Simulation summary

Formula	Symmetry	Case	Theory	Result	lab value
CuPt-ordered GaP₀.₅As₀.₅	-	biaxially strained by +2% in the (0001) plane	GW (G0W0 from PBE)	computed band-gap energy 1.41 eV	unstrained GaP0.5As0.5 (alloy, F-43m): band gap = 2.05 eV
IrNiSi₂	Pmn2₁	-	LDA	average volume per atom 13.0 A^3/atom	-
AgAuS	Fddd	biaxially strained by +1.2% in the (001) plane	PBEsol	longest S bond length in the first coordination shell 2.307 Å; out-of-plane strain normal to (001) -2.039 %	-
MnFeCoGa	F-43m	-	PBEsol	density of electronic states g(E) within roughly 0.2 eV on either side of the Fermi level 0.976 states/eV per atom; mean carrier speed at the Fermi energy 1.134 10⁵ m/s; spin polarisation in the vicinity of the Fermi level 90.14 %; maximum site-projected spin moment 2.385 Bohr magnetons	-
Ba₂ZrSnO₆	P4/mmm	-	r2SCAN	electron effective mass m* 0.39 m₀	-
Ag2Cu3NiSn2	Amm2	+2% biaxial strain in the (001) plane	CHGNet 0.3.0 (machine-learned potential)	strain energy E_s 2.252 meV per atom; mean in-plane normal stress in the tension-positive convention 0.949 GPa	-
Sc3Al2InN6	C2/m	+1.5% biaxial strain in the (001) plane	SevenNet-0 (machine-learned potential)	strain energy E_s 5.917 meV per atom; mean in-plane normal stress in the tension-positive convention 5.607 GPa	-
W₆CdSnSe₆	P6̄	-	LDA	density of electronic states g(E) within roughly 0.4 eV on either side of the Fermi level 0.322 states/eV per atom	-
Na5LiF6	C2/m	-1% uniaxial strain along [100]	PET-MAD-S 1.6 (machine-learned potential)	average volume per atom 11.4 A^3/atom	-
2H-tungsten(IV) selenide	P6₃/mmc	-	PBE+D3(BJ)	average volume per atom 19.8 A^3/atom	volume = 20.26 Å³/atom (diffraction)
ScNbSi4	F222	-	r2SCAN	density of electronic states g(E) within roughly 0.2 eV on either side of the Fermi level 0.326 states/eV per atom	-
chalcopyrite magnesium silicon arsenide	-	-	PBEsol	modulus of rigidity (Hill average) 26.97 GPa; VRH Young's modulus 70.74 GPa; C11 99.29 GPa; C12 45.82 GPa; C13 53.22 GPa	-